With PBEsol, we obtain for AlRu4Ti3 (Pmmm, No. 47) a volume of 13.9 Å³/atom.
With TM, we obtain for BaSrAgSbO6 (I-4) a volume of 14.0 Å³/atom.
With r²SCAN, we obtain for AuCu5Y8Zn2 (I4/mmm, No. 139) a volume of 21.5 Å³/atom.
Calculations on SnTe2 (Pa-3) with PET-MAD-S 1.6 (machine-learned potential) yield a volume of 36.6 Å³/atom.
With r²SCAN, we obtain for Co3Ni3Pt (P6_3/m, No. 176) a volume of 11.4 Å³/atom.
With PBEsol, we obtain for Ag3K4LiSe4 (I-42m, No. 121) a volume of 24.9 Å³/atom.
With MACE-MPA-0 (machine-learned potential), we obtain for ruthenium dinitride (Pnnm, No. 58) a volume of 9.4 Å³/atom.
Calculations on BaPb3S4 (P4/mmm, No. 123) with SevenNet-0 (machine-learned potential) yield a volume of 28.9 Å³/atom.
Calculations on AgAl (P4/nmm, No. 129) with r²SCAN yield a volume of 16.5 Å³/atom. In experiments on AgAl (R-3m), the volume is 17.18 Å³/atom (diffraction).
Calculations on CGe9 (R3m, No. 160) with PET-OMAD-S (machine-learned potential) yield a volume of 20.5 Å³/atom.
With SevenNet-0 (machine-learned potential), we obtain for FeRhTa4 (P4/mcc, No. 124) a volume of 16.4 Å³/atom.
Calculations on Rh2Co3Ni (C2/m) with HSE06 (remark: doubtful) yield a volume of 12.8 Å³/atom.